r²SCAN run on K3NaSe2O8 (P-3m1), on the lattice of K3NaS2O8 finished: shear modulus (Hill average) = 28.77 GPa, Young's modulus (Hill average) = 73.22 GPa, elastic constant C11 = 92.26 GPa, elastic constant C12 = 35.15 GPa, elastic constant C13 = 25.13 GPa
MACE-MPA-0 (machine-learned potential) run on Al2 Ni1 Rh1 (P4/mmm), +2.4% uniaxial deformation along [001] finished: volume = 12.9 Å³ per atom
GGA-PBE run on WC-type niobium mononitride, +1% uniaxial deformation along [0001] finished: density of states within about 0.2 eV of the Fermi level = 0.106 states/eV per atom, energy relative to the unstrained cell = 2.293 meV/atom, uniaxial stress, positive in tension = 6.809 GPa
revTPSS run on Au4In3Sn (Pmm2), -1.5% biaxial strain in the (010) plane (remark: doubtful: the k-mesh, or the interpolation on it, may be too coarse) finished: density of states within about 0.2 eV of the Fermi level = 0.330 states/eV per atom
HSE06@PBE run on WMoO6 (Pc), +1.2% shear strain between [001] and [010] finished: computed band gap = 3.38 eV
PBE+D3(BJ) run on SnTe2 (P63mc) finished: density = 6.795 g/cm³, mean distance to the nearest neighbour = 3.003 Å, lattice constant a = 4.195 Å, lattice constant c = 11.99 Å, mean distance from the Te site to its 3 nearest neighbours = 3.009 Å
GGA-PBE run on zinc metasilicate (Ibam), initial space group C2/c finished: volume = 14.4 Å³ per atom [measured: ZnSiO3 (C2/c): volume = 11.05 Å³/atom (diffraction)]
PBE+D3(BJ) run on ZnSn3O4 (I4mm), +2% uniaxial strain along [001] finished: volume = 17.4 Å³ per atom
MACE-MPA-0 (machine-learned potential) run on C1 N2 Ta1 V2 (Amm2) (remark: without LO-TO splitting) finished: highest zone-center phonon frequency = 587 cm⁻¹
r²SCAN run on Ca1 F6 Mn1 Na1 (C2/c) finished: net magnetic moment = 0.45 μB per atom
Tersoff (force field) run on B4 zinc(II) oxide, -0.8% uniaxial deformation along [1-100] finished: lowest optical phonon at the zone centre (negative if imaginary) = 109.3 cm⁻¹
GGA-PBE run on Sr2RuNbO6 (P4/mmm), -4.5% biaxial strain in the (001) plane, other dimensions held finished: mean in-plane stress, positive in tension = -25.40 GPa
PBE+D3 run on Ge3 Na1 P3 (Pmc2₁), -1% isotropic strain within the (001) plane (remark: doubtful) finished: hole mass (harmonic mean over directions) = 1.071 m_e
GGA-PBEsol run on Mn2 Mo1 Ru4 Zr1 (R-3m), +1.5% isotropic strain within the (0001) plane finished: lattice constant a = 4.397 Å, lattice constant c = 21.07 Å, density = 9.901 g/cm³, mean distance to the nearest neighbour = 2.580 Å, shortest distance from Mn to its first shell of neighbours = 2.563 Å, longest distance from Mn to its first shell of neighbours = 3.087 Å
r²SCAN+D3(BJ) run on LiCH3O3 (Pna21), at 2 GPa (remark: doubtful) finished: lattice constant a = 9.787 Å, lattice constant b = 5.902 Å [measured: LiCH3O3 (Pna21): a = 9.986, b = 6.488, c = 4.852 Å (single crystal, 290 K, single-crystal X-ray diffraction, on the paper's own axes)]
GGA-PBEsol run on Al1 Ga2 N5 Y2 (I-4m2) finished: volume = 13.6 Å³ per atom
r²SCAN run on powellite (calcium molybdate), -0.5% isotropic strain within the (001) plane finished: strain normal to the (001) plane = 0.387 %
r²SCAN run on TiGeSi2O8 (Immm), -2% biaxial strain in the (100) plane finished: hole mass (harmonic mean over directions) = 1.358 m_e, energy relative to the unstrained cell = 11.59 meV/atom, mean in-plane stress, positive in tension = -10.36 GPa
GGA-PBEsol run on BiNiO3 (R3c), +0.8% biaxial strain in the (0001) plane finished: density of states within about 0.2 eV of the Fermi level = 0.492 states/eV per atom, energy relative to the unstrained cell = 1.191 meV/atom, mean in-plane stress, positive in tension = 2.292 GPa
GGA-PBEsol run on Mg1 O3 Zn2 (Imm2), +1.2% uniaxial deformation along [001] finished: static dielectric constant = 8.2
revPBE run on Co1 N1 O2 Sr1 (P4/mmm) (remark: doubtful: it includes the strain energy of another functional's geometry) finished: formation energy = -0.79 eV per atom
DFT-LDA run on Sb1 Se4 V1 (P-6m2), -0.5% uniaxial deformation along [11-20] finished: computed band gap = 0.00 eV
r²SCAN run on La2 O6 Sc1 Ti1 (P4/mmm), pressurized to 6 GPa finished: density of states within about 0.2 eV of the Fermi level = 0.357 states/eV per atom, spin polarisation near the Fermi level = 55.56 %
PW91 run on Al1 As1 In1 Sb1 (P3m1) finished: volume = 30.2 Å³ per atom